crystal, symmetry, system, method, remark, largest local spin magnetic moment μ_spin [μ_B], experiment
CaMnF6 (calcium manganese fluoride), Fm-3m, -, LAK, -, 2.801, -
U3Sb4, I-43d, -, r2SCAN, "doubtful: the moment doesn't fit the electron count, so bands are partly filled on this k-mesh", 2.274, "ordered moment 1.72 μB (Th3P4 type, for U, U1-4 sites, net moment along [001])"
VMo2Se5Te, -, atomically thin sheet, PBEsol, "doubtful: the moment doesn't fit the electron count, so bands are partly filled on this k-mesh", 0.614, -
MoCuO4-III, P-1, "(100)-oriented surface, 4.6-Å-thick slab", PBEsol, not the ground state, 0.328, -
Mn2SnS4, Cmmm, -, mBEEF, -, 4.393, -
weberite CrNiNa2F7, -, -, PBEsol, -, 2.839, -
MgVO2 (magnesium vanadium oxide), C2/m, -, r2SCAN+D3(BJ)-ATM, -, 2.268, -
Na4NpO5 (sodium neptunium oxide), I4/m, -, MS-PBEl, -, 1.128, -
MnAlF5 (manganese aluminum fluoride), Cmcm, -, optPBE-vdW, -, 4.588, "MnAlF5 (phase not stated): ordered moment 4.05 μB (for Mn, 1.2 K)"
BaReF6 (barium rhenium fluoride), R-3m, "(11-20)-oriented surface, 7.5-Å-thick slab", PBEsol, -, 1.654, -
LiMnO2 (lithium manganese oxide), Fddd, -, SOGGA, -, 3.448, "LiMnO2 (Pmmn): ordered moment 3.69 μB (for Mn, at 11 K, by neutron diffraction, on a powder)"
CuF3 (copper fluoride), C2/m, -, r2SCAN+D3(BJ), -, 1.204, -
ZnReF6 (zinc rhenium fluoride), R-3, -, r2SCAN, -, 1.787, -
BaAl2S4 (barium aluminum sulfide), P4/nbm, "neutral point defect Al_i, calculated in a cell of 28 atoms", PBEsol, doubtful: two programs disagree under PBEsol, 0.356, -
Li11PbNb4O16 (lithium lead niobium oxide), P2, -, rVV10, -, 0.699, -
Li2NiO2 (lithium nickel oxide), -, "thin (0001)-oriented layer, ~10 Å thick", HSE06, -, 1.679, -